DFT results

rVV10 gives monoclinic LiSeS7 (Cm) a lattice parameter along the a axis of 10.47 Å, a b of 7.782 Å, a cell parameter along the c axis of 5.291 Å, a ρ of 2.614 g cm⁻³, a mean nearest-neighbour distance of 2.026 Å and a lattice angle β of the conventional cell of 113.8 degrees.
HSE06 gives orthorhombic CsRbLi4BiSb (Pmm2) (under an applied pressure of 8 GPa) a volume of 23.8 Å³ per atom.
HSE06 predicts that rhombohedral Na4CaSb2 (R-3m) (remark: doubtful: it includes the strain energy of another functional's geometry) has a formation enthalpy of -0.64 eV per atom.
GFN1-xTB (tight binding) gives tetragonal B2NP (I-42d) ((001) biaxial strain, ε_∥ = -3.6%, ε_⊥ = 0) a strain-induced change in total energy of 45.31 meV atom⁻¹ and an average in-plane normal stress (+ tensile, − compressive) of -25.09 GPa.
r²SCAN predicts that hexagonal AgCuAl2O4 (P-6m2) (+1% (0001) biaxial strain) has a strain-induced change in total energy of 2.227 meV atom⁻¹ and an average in-plane normal stress (+ tensile, − compressive) of 3.693 GPa.
HSE06+D3 gives gamma′-gallium selenide (under an applied pressure of 2 GPa) a volume of 23.5 Å³ per atom. Experiment gives GaSe (P63/mmc) at ambient pressure a volume of 24.13 Å³/atom (diffraction).
HSE06 predicts that hexagonal FrYTe2 (P6_3/mmc) has a calculated electronic band gap of 2.05 eV.
PET-OMAD-S (machine-learned potential) predicts that tetragonal digallium pentatelluride (I4/m) has a volume of 30.0 Å³ per atom.
GGA-PBEsol predicts that rhombohedral Ti2BTe (R-3m) (remark: without LO-TO splitting) has a maximum zone-center phonon frequency (no LO-TO splitting) of 555 cm⁻¹.
WC gives SrCaS2 (P4/mmm) (+1.5% biaxial strain in the (001) plane) a calculated electronic band gap of 2.29 eV.
WC gives MgZnMo2N4 (P-3m1) a calculated electronic band gap of 0.65 eV.
r²SCAN gives SnGeSi6 (P-42m) (+2.4% biaxial strain in the (001) plane) a lattice parameter along the a axis of 5.739 Å, a cell parameter along the c axis of 5.508 Å, a ρ of 3.294 g cm⁻³, a mean nearest-neighbour distance of 2.431 Å, a shortest Ge–X distance (X in the first shell) of 2.441 Å and a maximum first-shell Ge–neighbour separation r_max of 2.441 Å.
r²SCAN predicts that trigonal SrZnSbH (P3m1) has a calculated electronic band gap of 1.53 eV.
HSE06 predicts that orthorhombic ordered Sn0.2Ge0.1Si0.7 (Imm2) (remark: doubtful: it includes the strain energy of another functional's geometry) has a formation enthalpy of 0.10 eV per atom.
MACE-MPA-0+D3(BJ) (machine-learned potential) gives triclinic Zn2Cd3HgO6 (P1) a polycrystalline shear wave velocity of 1.668 km s⁻¹ and a Debye temperature derived from elastic moduli of 227.7 K.
optB88-vdW predicts that TiVS2Te2 (P-6m2) has a magnetic moment of 0.17 μ_B/atom.